Calculated properties

DFT (r2SCAN) run on Sb (Im-3m, cubic) finished: unit cell dimension a = 3.773 Å, mass per unit volume = 7.529 g cm⁻³, mean nearest-neighbour (NN) spacing = 3.267 Å, minimum first-shell coordination distance d_min of Sb = 3.267 Å, longest Sb bond length in the first coordination shell = 3.267 Å; vs expt.: Sb (grey, R-3m): density = 6.68 g/cm³ (293 K)
PET-OMat-S+D3(BJ) (machine-learned potential) run on C17H22B10 (P-1, triclinic), at 0.5 GPa finished: volume = 9 Å3/atom; vs expt.: C17H22B10 (P-1) at ambient pressure: volume = 9.63 Å³/atom (293 K, diffraction)
DFT (r2SCAN) run on VPtS3Se (P3m1, trigonal), spins ferromagnetic (remark: doubtful: it includes the strain energy of another functional's geometry) finished: heat of formation = -0.7 eV/atom
DFT (PBEsol) run on CdPb5S2Se4 (P1, triclinic), on the lattice of CdHg5S2Se4 finished: electron effective mass = 0.30 m0
r2SCAN+SOC run on VMoB2 (Amm2, orthorhombic) finished: calculated VBM–CBM gap = 0.0 eV
LAK run on Pd4Al (I4/m, tetragonal) finished: average DOS within approximately ±0.2 eV of the Fermi level = 0.468 states/eV per atom
r2SCAN+rVV10 run on TaCoRuAl5 (Pmm2, orthorhombic) finished: heat of formation = -0.3 eV/atom
PBEsol+U+D3(BJ) run on GdSc2ZnN (P4/mmm, tetragonal) finished: average DOS within approximately ±0.2 eV of the Fermi level = 0.739 states/eV per atom, spin polarization near EF = -24.24 %, shear modulus (VRH average) = 72.52 GPa, Young's modulus (Voigt–Reuss–Hill average) = 177.9 GPa, C11 = 210.1 GPa, C12 = 82.16 GPa
PET-OMAD-S (machine-learned potential) run on K2ZnS2 (Ibam, orthorhombic) finished: volume = 26 Å3/atom
SCAN run on β-B2O3 (Cmc21, orthorhombic) finished: heat of formation = -2.6 eV/atom; vs expt.: B2O3 (phase not stated): formation enthalpy = -1272.8 kJ/mol (298 K)
DFT (r2SCAN) run on Ag2SbGaTe4 (C2) (remark: doubtful) finished: electron effective mass = 0.34 m0
rMGGAC run on PbHfN2O8 (P-3, trigonal) (remark: doubtful) finished: electron effective mass = 4.13 m0
mBJ run on KAgHgS2 (C2/m, monoclinic) (remark: doubtful) finished: mh* (harmonic average over directions) = 0.652 m0
SCAN run on Cu2ZnO4 (I41/a) (remark: doubtful: it includes the strain energy of another functional's geometry) finished: heat of formation = -0.9 eV/atom
PBE0 run on Pb4Cd2Te5Se (C2/m), -2% biaxial strain in the (001) plane finished: volume = 31 Å3/atom
DFT (r2SCAN) run on Ti2NbHfSi4 (Pmmm, orthorhombic) finished: calculated VBM–CBM gap = 0.0 eV
rev-vdW-DF2 run on SbSBr (P3m1) finished: strong optical absorption onset E_onset at 10 μm⁻¹ = 1.774 eV, spectral reflectance at 589 nm = 37.47 %, n(589 nm) = 4.046, 589 nm extinction coefficient = 0.647, n(193 nm) = 0.987, 193 nm extinction coefficient = 1.624
SOGGA run on Mn2Co3Ga (P-3m1, trigonal) finished: average DOS within approximately ±0.4 eV of the Fermi level = 0.711 states/eV per atom, spin polarization near EF = 71.21 %, highest spin magnetic moment among all atomic sites = 2.639 Bohr magnetons
HSE06+D3 run on ordered Mg0.5Cd0.5GeO2 (Pmm2, orthorhombic) finished: volume = 15 Å3/atom
DFT (LDA) run on Zr4NO (I41md), -3% uniaxial strain along [001], other dimensions held (remark: doubtful: the average over energy may be far from the value at the Fermi level itself, and can even change the other way) finished: average DOS within approximately ±0.4 eV of the Fermi level = 0.506 states/eV per atom
DFT (PBEsol) run on ordered Ta0.5Nb0.5N (P-3m1, trigonal), +1.5% biaxial strain in the (11-20) plane (remark: doubtful) finished: mean magnitude of the group velocity on the Fermi surface = 4.564 10⁵ m/s
PET-OMat-S (machine-learned potential) run on Mg3La3Pt2Pd (P-62m, hexagonal) finished: lowest zone-centre optic mode frequency (negative when imaginary) = 65.74 cm-1
DFT (PBEsol) run on ordered Ba0.5Ca0.5AgAs (P-3m1, trigonal) finished: heat of formation = -0.8 eV/atom
hybrid DFT (HSE06) run on antiperovskite Sr3SnO finished: volume = 27 Å3/atom
HSE06+D3(BJ) run on 1T-NbSe2 (P-3m1), +1.2% uniaxial strain along [11-20] finished: calculated VBM–CBM gap = 0.0 eV; vs expt.: unstrained NbSe2 (trigonal prismatic polymorph): band gap = 0 eV (a metal, no gap)
DFT (r2SCAN) run on Bi (Pnma, orthorhombic), started as Pnma (remark: doubtful: the k-mesh, or the interpolation on it, may be too coarse) finished: average DOS within approximately ±0.2 eV of the Fermi level = 0.427 states/eV per atom, mean magnitude of the group velocity on the Fermi surface = 6.240 10⁵ m/s
DFT (PBEsol) run on Ba2SrTi3O9 (Amm2), -4.5% biaxial strain in the (010) plane, other dimensions held (remark: doubtful) finished: mh* (harmonic average over directions) = 1.099 m0
PBEsol+SOC run on FeSi2 (Cmce) finished: calculated minimum vertical band gap = 0.742 eV; vs expt.: smallest direct gap = 0.87 eV (β, 298 K, optical measurements)
DFT (r2SCAN) run on MnRh2In (P4/mmm), -1% biaxial strain in the (001) plane (remark: without LO-TO splitting) finished: top zone-centre optical mode = 249 cm-1
PBEsol+DMFT run on Fe3Ge (Pm-3m), +2% uniaxial strain along [001] finished: max. long-lived d moment (PM state) = 1.597 Bohr magnetons, maximum instantaneous local moment of a d shell = 2.217 Bohr magnetons, quasiparticle mass enhancement 1/Z = 3.975
DFT (PBEsol) run on ordered Cd0.5Zn0.5BeS2 (P3m1, trigonal) finished: calculated VBM–CBM gap = 1.9 eV
PET-OMat-S (machine-learned potential) run on Ca2PdPt5Al4 (Cmmm, orthorhombic) finished: volume = 18 Å3/atom